When InS (Pnnm) is measured, the volume is 23.29 Å³/atom (diffraction). When indium sulfide (InS) (No. 194) is calculated with PBE+D3(BJ), the cell volume per atom is 26.4 Å³/atom.

We ran DFT-r2SCAN on the PdSeS(010) surface (No. 29) (thickness t = 17.6 Å) and found that its conduction band minimum below the vacuum level is 4.39 eV.

When TaMo (Pm-3m) is calculated with optB88-vdW, the N(E) within ~0.4 eV of EF is 0.704 states/eV per atom, the G_Hill is 82.64 GPa, the Young's modulus (Voigt–Reuss–Hill average) is 221.8 GPa, the polycrystalline Poisson's ratio ν (Hill average) is 0.342, the longitudinal wave velocity of the polycrystalline aggregate is 5.011 km/s and the transverse elastic wave velocity in the polycrystal is 2.458 km/s.

We ran DFT-PBE on N_C (site 4 of 5) in ordered Sn0.2Si0.8C (No. 156) (1-in-15 replacement) and found that its a-axis lattice constant is 3.182 angstrom, its c-axis length is 13.24 angstrom, its mean distance between the dopant and its 3 nearest neighbours is 1.901 angstrom and its ΔV_atom/V_atom is 0.011 %.

We ran r2SCAN+D3(BJ) on TaNb3S4Se4 (No. 156) (remark: doubtful) and found that its N(E) within ~0.4 eV of EF is 0.663 states/eV per atom.

When In3GaSe3S (No. 156) is calculated with HSE06@PBE, the theoretical widest gap in the density of states around EF is 1.201 eV and the theoretical electronic gap between occupied and empty levels is 1.201 eV.

When barium strontium cobalt oxide (Ba2SrCo3O6) (No. 5) is calculated with DFT (LDA), the maximum local spin moment is 2.135 μ_B and the BaCoO2–SrCoO2 mixing energy (P3121 endmembers as reference) is -1.051 meV atom⁻¹.

We ran DFT (LDA) on the (110) facet of scandium gallium aluminum phosphide (ScGaAl2P4) (No. 123) (thickness t = 7.7 Å) (remark: doubtful: it includes the strain energy of another functional's geometry) and found that its surface energy per unit area is 0.81 J/m2.

We ran SevenNet-l3i5+D3(BJ) (machine-learned potential) on a neutral Li interstitial in Al2AsSb (R3m) (28-atom cell, from the pure elements) and found that its ΔEf is -0.22 eV.

When Fe4O3F5 (No. 38) is calculated with DFT (LDA), the N(E) within ~0.4 eV of EF is 0.421 states/eV per atom, the spin polarization around the Fermi energy is -12.89 % and the maximum local spin moment is 3.663 μ_B.

We ran DFT-PBEsol on Zn_In (site 1 of 3) in ordered In1.5Ga0.5O3 (No. 146) (1-in-12 replacement) and found that its a-axis lattice constant is 5.372 angstrom, its c-axis length is 14.20 angstrom, its mean distance between the dopant and its 6 nearest neighbours is 2.140 angstrom and its ΔV_atom/V_atom is -0.943 %.

We ran r2SCAN+D3(BJ) on Bi3SbTe6 (No. 8) and found that its a-axis lattice constant is 7.560 angstrom, its b-axis length is 4.365 angstrom and its c-axis length is 21.00 angstrom.

We ran HSE06@PBE on V_Mo^0 (next to 3 S, 2 Se and 1 Te) in Mo4S3Se4Te (No. 6) (24-atom supercell) and found that its theoretical widest gap in the density of states around EF is 0.666 eV and its theoretical electronic gap between occupied and empty levels is 0.666 eV.

In experiments on bulk SnO (P4/nmm), the smallest direct gap is 2.5 eV. When a 2D sheet of tetragonal SnO (layer count 2) is calculated with rev-vdW-DF2, the theoretical minimum direct band gap is 2.114 eV.

We ran DFT-r2SCAN on the (11-20) facet of lutetium scandium nickel antimonide (LuScNi2Sb2) (No. 160) (thickness t = 4.3 Å) and found that its conduction band minimum below the vacuum level is 3.30 eV.

We ran DFT-HSE06 on the TiSiC2(11-20) surface (No. 156) (thickness t = 4.8 Å) and found that its theoretical minimum direct band gap is 0.819 eV.